First-principles data

* huntite-type NdAl3(BO3)4: r2SCANh volume 9.1 Å³ per atom
* FeSi4P4 (No. 1): DFT-r2SCAN volume 15.9 Å³ per atom
* Sc3In5O12 (Ia-3d): DFT-r2SCAN volume 12.7 Å³ per atom
* RbDy2Cl7 (No. 62): r2SCAN+rVV10 volume 27.3 Å³ per atom [experiment: volume 28.30 Å³/atom (diffraction)]
* Ag2ZrF7 (No. 63): PBE0 volume 15.5 Å³ per atom
* CdInAsS (No. 156): r2SCAN+rVV10 volume 26.7 Å³ per atom
* CsCuZrS3 (No. 63): DFT-r2SCAN volume 24.1 Å³ per atom
* LiI (No. 186): r2SCAN+rVV10 volume 32.1 Å³ per atom [experiment: LiI (Fm-3m): volume 27.00 Å³/atom (diffraction)]
* Bi3TeS2 (No. 164): vdW-DF-cx volume 29.1 Å³ per atom
* ScVO3 (No. 62): DFT-r2SCAN volume 10.2 Å³ per atom
* Sc2GeTe4 (R-3m): DFT-HSE06 volume 30.1 Å³ per atom
* Sc2Nb (C2/m): DFT-r2SCAN volume 21.9 Å³ per atom